Computed values

Formula	Space group	System	experimental value	Functional	Remark	Result
Ba4NiBiO8	Cmmm	-	-	MACE-MPA-0 (machine-learned potential)	-	volume 17 Å³ per atom
KLiO4Se	I-4m2, tetragonal	-	-	r2SCAN	doubtful: a missing or small moment may come from starting with too little spin, or none	energy relative to the F-43m order 731.9 meV/atom
ordered Mg0.25Zn0.5Hg0.25S	I-4, tetragonal	-	-	TM	doubtful: it includes the strain energy of another functional's geometry	formation energy -0.8 eV per atom
2H-CuAlO2	P63/mmc	+1.5% biaxial strain in the (10-10) plane, other dimensions held	-	r2SCAN+D4	-	electron effective mass 0.68 electron masses
NV2Zr	Cmmm, orthorhombic	pressure: 10 GPa	-	r2SCAN	-	lattice constant a 4.512 Å; lattice constant b 7.922 Å; lattice constant c 2.852 Å; density 6.747 g/cm³; mean distance to the nearest neighbour 2.049 Å; shortest distance from Zr to its first shell of neighbours 2.256 Å
AgCd2Cu3O4Si2Te4	C2, monoclinic	-	-	PBEsol	-	formation energy -0.7 eV per atom
ClOYb	R-3m, rhombohedral	-3% uniaxial deformation along [11-20], cell otherwise fixed	-	rev-vdW-DF2	-	electron effective mass 1.22 electron masses
ordered Na0.5K2.5P	P3m1, trigonal	-	-	PBEsol+D3(BJ)	-	electron effective mass 0.13 electron masses
TiAl2	Cmmm	+6.75% shear strain between [001] and [010]	-	HSE06	-	density of states within about 0.2 eV of the Fermi level 0.309 states/eV per atom
corundum-type Mg4O9Ta2	P-3c1, trigonal	pressure: 6 GPa	-	HSE06	-	calculated band gap 6.0 eV
AgAlInLiS4	I-4, tetragonal	+1.5% shear, axes [001] and [100]	-	SG4	doubtful	hole mass (harmonic mean over directions) 1.531 m_e
GaLi3N2	Ia-3, cubic	-3% biaxial strain in (110), no Poisson relaxation	-	PBEsol	-	electron effective mass 0.38 electron masses
GeIr	P213, cubic	-	-	LDA	-	density of states within about 0.2 eV of the Fermi level 0.185 states/eV per atom
C2N2S2Sn	P-1, triclinic	-	-	LAK	-	hole mass (harmonic mean over directions) 0.777 m_e
GaIrLiNb	F-43m, cubic	-	-	LDA (VWN)	-	electron effective mass 0.28 electron masses
AgMgY2	Amm2, orthorhombic	-	-	r2SCAN	-	formation energy -0.1 eV per atom
GaPt2	P63/mmc, hexagonal	-	GaPt2 (Pmma): volume 14.67 Å³/atom (diffraction)	PET-OMat-S (machine-learned potential)	-	volume 15 Å³ per atom
CdGeSe4Sr	Ama2, orthorhombic	-	-	LDA	-	hole mass (harmonic mean over directions) 0.665 m_e
ordered TiAs0.125P0.375Sb0.5	I4/mmm, tetragonal	-	-	HSE06	-	volume 19 Å³ per atom
La3Mg3PdPt2	P-62m, hexagonal	-	-	OFR2	-	calculated band gap 0.0 eV
HfTiS4	I-4	-	-	PET-MAD-S 1.6+D3(BJ) (machine-learned potential)	-	shear modulus (Hill average) 8.32 GPa; Young's modulus (Hill average) 21.23 GPa; elastic constant C11 24.85 GPa; elastic constant C12 4.97 GPa; elastic constant C13 15.82 GPa; elastic constant C33 28.10 GPa
Cs2GeBr4	I4/mmm	-	-	WC	-	shear modulus (Hill average) 7.22 GPa; Young's modulus (Hill average) 19.25 GPa; elastic constant C11 46.29 GPa; elastic constant C12 5.96 GPa; elastic constant C13 8.57 GPa
fergusonite YNbO4	C2/c	-2.25% biaxial strain in the (010) plane, other dimensions held	unstrained YNbO4 (C2/c): band gap 4.1 eV	HSE06	-	calculated band gap 5.2 eV
CuKMgSe2	P2/c, monoclinic	lattice fixed to that of KMgCuS2	-	DD-PBE0	-	calculated band gap 3.2 eV